Computed values

* Sr₂Ni₄Si₃ (I4̄m2), at the lattice parameters of Sr₂Pt₄Si₃: LDA (remark: doubtful) N(E) within ~0.2 eV of EF 0.872 states/eV per atom
* BeCo₂Si (P4/mmm): r2SCAN+rVV10 N(E) within ~0.2 eV of EF 0.386 states/eV per atom, mean carrier speed at the Fermi energy 2.562 10⁵ m/s
* CoPd (R3̄m), at 9 GPa: vdW-DF2 N(E) within ~0.2 eV of EF 1.036 states/eV per atom, mean carrier speed at the Fermi energy 3.685 10⁵ m/s, spin polarization around the Fermi energy -75.85 %, largest single-site spin moment (m_max) 1.824 Bohr magnetons [experiment: CoPd (alloy, Fm-3m) at ambient pressure: ordered moment 2 μB (for Co, neutron diffuse scattering)]
* Rb₂HgF₆ (Fm3̄m), +1.6% uniaxial deformation along [001]: MS1 (remark: doubtful: the average over energy may be far from the value at the Fermi level itself, and can even change the other way) N(E) within ~0.2 eV of EF 0.947 states/eV per atom
* Pt2Cu3Au3 (P2/m): AM05+SOC N(E) within ~0.2 eV of EF 0.423 states/eV per atom
* ScHfZrTi₅ (Amm2): PBEsol (remark: doubtful: the average over energy may be far from the value at the Fermi level itself, and can even change the other way) N(E) within ~0.2 eV of EF 0.905 states/eV per atom
* Nb₂Mo₂AgCu₃ (P4mm), +0.8% (001) biaxial strain: r2SCAN N(E) within ~0.2 eV of EF 0.742 states/eV per atom, E(ε) − E(0) 1.618 meV/atom, ⟨σ∥⟩ (tension positive) 2.398 GPa
* CrZr₂NbN₄ (C2/m): BLYP N(E) within ~0.2 eV of EF 0.440 states/eV per atom, spin polarization around the Fermi energy 16.04 %, largest single-site spin moment (m_max) 2.269 Bohr magnetons
* Re₃Ir (Pm3̄m), +2% (001) biaxial strain: LDA+SOC N(E) within ~0.2 eV of EF 0.756 states/eV per atom, mean carrier speed at the Fermi energy 5.143 10⁵ m/s
* PdO₂F (C222₁), -1.5% (010) biaxial strain: r2SCAN+SOC N(E) within ~0.2 eV of EF 0.455 states/eV per atom, E(ε) − E(0) 2.661 meV/atom, ⟨σ∥⟩ (tension positive) -2.566 GPa
* In₇Te (Fm3̄m), -0.8% uniaxial deformation along [111]: r2SCAN+SOC (remark: doubtful: the k-mesh, or the interpolation on it, may be too coarse) N(E) within ~0.2 eV of EF 0.357 states/eV per atom
* IrCo4Ni3 (P3m1): HSE06 N(E) within ~0.2 eV of EF 0.347 states/eV per atom, spin polarization around the Fermi energy -15.01 %, largest single-site spin moment (m_max) 2.208 Bohr magnetons
* Co₂Pd₆Ni (Fmmm), -0.75% (001) biaxial strain: PBEsol N(E) within ~0.2 eV of EF 1.034 states/eV per atom, spin polarization around the Fermi energy -65.86 %, largest single-site spin moment (m_max) 2.018 Bohr magnetons, E(ε) − E(0) 1.215 meV/atom, ⟨σ∥⟩ (tension positive) -2.000 GPa
* WNi₄Al₃ (I4/mmm), -2% uniaxial deformation along [001]: PBEsol N(E) within ~0.2 eV of EF 0.482 states/eV per atom, E(ε) − E(0) 2.023 meV/atom, uniaxial normal stress (compression negative) -3.040 GPa
* CoPd₂Zn (P4mm), ε_biax = +1.5% in the (001) plane, all other strains zero: LDA N(E) within ~0.2 eV of EF 0.858 states/eV per atom, mean carrier speed at the Fermi energy 2.913 10⁵ m/s, spin polarization around the Fermi energy -56.71 %, largest single-site spin moment (m_max) 1.544 Bohr magnetons, E_MCA (positive: easy axis, negative: easy plane) 0.111 meV/atom, K_MCA (> 0 for an easy axis) 1.354 MJ/m³
* Sr₂TaO₄ (I4/mmm), +3% uniaxial deformation along [100]: PBEsol N(E) within ~0.2 eV of EF 0.345 states/eV per atom, E(ε) − E(0) 9.833 meV/atom, uniaxial normal stress (compression negative) 7.206 GPa
* Ta₂VFe₃ (R3̄m), ε_biax = +4.5% in the (0001) plane, all other strains zero: r2SCAN (remark: doubtful) N(E) within ~0.2 eV of EF 0.776 states/eV per atom, spin polarization around the Fermi energy 26.71 %, largest single-site spin moment (m_max) 2.627 Bohr magnetons, μ_orb of the most magnetic element 0.050 Bohr magnetons, E(ε) − E(0) 68.34 meV/atom, ⟨σ∥⟩ (tension positive) 15.66 GPa
* D023 MnPd3 (I4/mmm), -4.5% biaxial strain in the (001) plane, other dimensions held: PBEsol N(E) within ~0.2 eV of EF 1.094 states/eV per atom, spin polarization around the Fermi energy 10.61 %, largest single-site spin moment (m_max) 3.641 Bohr magnetons, E(ε) − E(0) 82.18 meV/atom, ⟨σ∥⟩ (tension positive) -22.31 GPa [experiment: MnPd3 (I4/mmm): ordered moment 4 μB (for Mn, give or take 0.2, by neutron diffraction, on a polycrystal)]
* WCu7 (Fm-3m), on the lattice of WCo7: r2SCAN N(E) within ~0.2 eV of EF 0.646 states/eV per atom, spin polarization around the Fermi energy -35.91 %, largest single-site spin moment (m_max) 0.826 Bohr magnetons
* Au₂MnGeSe₄ (I4̄2m): r2SCAN N(E) within ~0.2 eV of EF 0.054 states/eV per atom, spin polarization around the Fermi energy 56.26 %, largest single-site spin moment (m_max) 4.430 Bohr magnetons
* Cu3Sb (P63/mmc): SG4 N(E) within ~0.2 eV of EF 0.247 states/eV per atom
* Pd₈Te (I4/mmm), +2.25% uniaxial deformation along [110]: PBEsol N(E) within ~0.2 eV of EF 1.030 states/eV per atom, E(ε) − E(0) 1.023 meV/atom, uniaxial normal stress (compression negative) 1.194 GPa
* Ti₂NiZn₅ (I4/mmm), +0.5% (110) biaxial strain: HSE06 N(E) within ~0.2 eV of EF 0.478 states/eV per atom, E(ε) − E(0) 0.261 meV/atom, ⟨σ∥⟩ (tension positive) 0.658 GPa
* MnAlO₃ (R3̄): r2SCAN-L (remark: not the ground state) N(E) within ~0.2 eV of EF 0.604 states/eV per atom, spin polarization around the Fermi energy 100 %, largest single-site spin moment (m_max) 3.716 Bohr magnetons